DFT results

According to r2SCAN+rVV10, Cl2F2RbTl3 (R-3m, no. 166) has a V/N of 26.1 Å3/atom.
At the r2SCANh level, CsBa31Ti7PN32 (P1) shows a V/N of 21.1 Å3/atom.
At the r2SCAN0 level, BrCdF15Pd7 (P1, no. 1) shows a V/N of 13.3 Å3/atom.
According to DFT (r2SCAN), Al4Fe13Si9 (P4/m, no. 83) has a V/N of 10.5 Å3/atom.
According to r2SCAN+U+rVV10, MoO6SbY (P-42_1m, no. 113) has a V/N of 14.2 Å3/atom.
At the hybrid DFT (HSE06) level, Ag2BeHfTe4 (P-42m, no. 111) shows a V/N of 31.5 Å3/atom.
At the DFT (r2SCAN) level, Fe2NiPt2Al (P2/m) shows a V/N of 13.3 Å3/atom.
At the r2SCAN+rVV10 level, AgIrPt2Se6 (P-31m, no. 162) shows a V/N of 22.1 Å3/atom.
At the r2SCANh level, Ca2Sn (Pnma) shows a V/N of 31.9 Å3/atom.
At the DFT (r2SCAN) level, B4C4Nb3Ta2V2 (Immm, no. 71) shows a V/N of 10.2 Å3/atom.
At the DFT (r2SCAN) level, NaWO3F (Cmc21) shows a V/N of 13.3 Å3/atom.
At the r2SCAN+rVV10 level, GeS2 (I2_12_12_1, no. 24) shows a V/N of 22.5 Å3/atom. Measurements on GeS2 (I-42d) find a volume of 22.88 Å³/atom (diffraction).
According to r2SCAN+rVV10, BeTe (Pnnm, no. 58) has a V/N of 23.5 Å3/atom.
According to DFT (r2SCAN), Ca15O48Tc2Ti15 (P1, no. 1) has a V/N of 11.2 Å3/atom.
According to DFT (r2SCAN), orthorhombic NaTaO3 (Pnma) has a V/N of 11.7 Å3/atom. Experimentally, it has a volume of 11.74 Å³/atom (diffraction).
According to DFT (r2SCAN), Al22Mo5 (Fdd2, no. 43) has a V/N of 15.2 Å3/atom.
At the r2SCAN+rVV10 level, InSe4TeTl (I-4, no. 82) shows a V/N of 28.9 Å3/atom.
According to HSE06+D3, GeLaSe3 (R-3, no. 148) has a V/N of 28.1 Å3/atom.
At the DFT (r2SCAN) level, Ga4Pt7Zn (P4mm, no. 99) shows a V/N of 14.7 Å3/atom.
At the DFT (r2SCAN) level, Ge2HfY (Pmn2_1, no. 31) shows a V/N of 20.3 Å3/atom.
At the DFT (r2SCAN) level, Ba6MgNi2O18W3 (I4/mmm, no. 139) shows a V/N of 13.2 Å3/atom.
According to DFT (r2SCAN), Mg3N7Zr4 (C2/m, no. 12) has a V/N of 11.5 Å3/atom.
At the DFT (r2SCAN) level, CuLi24P4Zn7 (P3m1, no. 156) shows a V/N of 13.9 Å3/atom.
According to DFT (r2SCAN), Cr3O6Ru (C2, no. 5) has a V/N of 9.8 Å3/atom.